Simulation summary

[r²SCAN+rVV10, averaged at 300 K] LiGeBO4 [I-4]: ⟨m_h*⟩ = 4.72 m_e
[r2SCAN meta-GGA] tetragonal ZnPt2Ni [P4/mmm]: formation energy per atom = -0.36 eV atom⁻¹
[DFT (PBE)] orthorhombic GaZnRh [Fdd2]: atomic volume = 14.3 Å3/atom
[our DFT code (r²SCAN)] phosphorus-doped ZnTe with a dopant concentration of 10^19.3 cm⁻³, grown at 1000 °C and anion share 0.23: log₁₀(p/cm⁻³) = 19.30, dopant supersaturation = -0.624 eV
[DFT (PBE)] CsSc4Ru2Te [P4/nmm], (001) surface: surface energy σ = 0.19 J/m2
[r2SCAN meta-GGA] hexagonal Ta2SrBa3O9 [P6_3/m]: density = 6.74 g/cc, E_compound − E_competing phases = -31 meV per atom, cohesion energy = 6.57 eV atom⁻¹
[r2SCAN meta-GGA] orthorhombic Y2Pr2O4S3 [Amm2] (remark: 4f levels left out): calculated band-gap energy = 2.57 eV
[r2SCAN meta-GGA] orthorhombic Al3Mo [Immm]: density = 4.91 g/cc, E_compound − E_competing phases = 44 meV per atom, cohesion energy = 4.41 eV atom⁻¹, total density of states (TDOS) at E_F = 0.33 per eV per atom
[r2SCAN meta-GGA] monoclinic NaNO2 [P2_1/c]: formation energy per atom = -0.93 eV atom⁻¹ [lab value: NaNO2 (orthorhombic, Imm2): formation enthalpy = -359 kJ/mol (298 K)]
[our DFT code (PBEsol)] Si: silicon with 1 N and 2 S added, and 4 Si removed, in charge state +1, structure 9a4895: total energy change from the initial state = -1.43 eV
[GLLB-SC] cubic ReSeS [F-43m]: calculated offset of the lowest direct bandgap above the fundamental bandgap with the GLLB-SC functional = 0.55 eV
[G₀W₀@r²SCAN] NiAs-type MgTe [P63/mmc], start: r²SCAN: lowest direct E_g^QP (G0W0 from r2SCAN) = 3.38 eV, smallest vertical gap minus band gap by single-shot GW on r2SCAN orbitals = 1.30 eV [lab value: MgTe (F-43m): band gap = 3.6 eV]
[HSE (32% exact exchange)] C defect in Al16Ga30B2N48 (−1.5% strain): excess energy over the unstrained binary constituents = 104 meV per cation
[r2SCAN meta-GGA] InSe: monolayer InSe with 2 O and 1 H added, and 1 In and 1 Se removed, structure 5daa6f: total energy change from the initial state = -3.32 eV
[r2SCAN meta-GGA] Al2O3: α-Al2O3 with 2 N added and 1 O removed, in charge state −2, structure 3e4474: total energy change from the initial state = -0.11 eV
[the study of a defect (r²SCAN, against HSE06's band edges)] trigonal Zn2SrP2 [P-3m1], interstitial hydrogen: E_f(defect) at E_F = (E_V + E_C)/2 for the most favorable chemical potentials = 1.65 eV
[DFT (PBE)] L21 SnCuRh2(111) surface: surface energy σ = 1.76 J/m2
[DFT (PBE)] LiCa [Pm-3m]: density = 1.24 g/cc, E_compound − E_competing phases = 25 meV per atom, cohesion energy = 1.75 eV atom⁻¹, total density of states (TDOS) at E_F = 0.92 per eV per atom
[r2SCAN meta-GGA] Sr3Sb2O3 [P63mc]: atomic volume = 23.8 Å3/atom
[VASP (PBEsol with hybrid band edges)] zinc-doped GaP with a dopant concentration of 10^16.9 cm⁻³, grown at 650 °C and anion share 0.5 (remark: in holes, at the solubility limit): log10 of the doping limit in cm⁻³ = 18.53
[r²SCAN+rVV10] orthorhombic Rh3Ru3Cs2P5 [Imm2]: atomic volume = 20.2 Å3/atom
[r2SCAN meta-GGA] hexagonal LaF3(10-11) surface [P6_3/mmc]: surface energy σ = 0.70 J/m2
[r²SCAN+rVV10] orthorhombic CuCs2I3 [Cmcm]: formation energy per atom = -1.24 eV atom⁻¹
[B3LYP-D3(BJ) energies with OrbMol vibrations in transition-state theory] GeCl3(N(CC(F)(F)F)CC(F)(F)F) precursor at a temperature of 100 °C: log (base 10) of the selectivity factor for oxide = -5.83
[r2SCAN meta-GGA] hexagonal MgBa3Sb2O9 [P6_3/mmc]: density = 6.36 g/cc, E_compound − E_competing phases = -65 meV per atom, cohesion energy = 5.10 eV atom⁻¹
[r²SCAN+rVV10] orthorhombic Ba3Li4As4 [Immm]: atomic volume = 24.0 Å3/atom
[HSE (25% exact exchange, 33% in cubic BN)] beryllium-doped BAs with a dopant concentration of 10^19.55 cm⁻³, grown at 880 °C and anion share 0.2: acceptor transition level relative to the VBM = 0.0488 eV
[r²SCAN+rVV10] Ba2Pt2ZnI2 [I4/mmm]: density = 7.55 g/cc, cohesion energy = 4.21 eV atom⁻¹, total density of states (TDOS) at E_F = 0.205 per eV per atom
[our DFT code (r²SCAN)] NV⁻ center in 3C-SiC with three Ge cap atoms under (−2, −2, 0)% strain: zero-phonon line (ZPL) = 1.232 eV, radiative lifetime τ_rad = 53.9 ns, Stark dipole Δμ_z = 1.87 D
[VASP (PBEsol with hybrid band edges)] Ge, doped with 10^20.04 cm⁻³ Ga, grown at 850 °C (remark: in holes, at the solubility limit): log10 of the doping limit in cm⁻³ = 20.63
[r²SCAN+rVV10] trigonal GaCdI3(0001) surface [P-31m]: IP = 4.97 eV
[r2SCAN meta-GGA] tetragonal Be2Rh3 [P4/mmm], ISPIN = 1: formation energy per atom = -0.49 eV atom⁻¹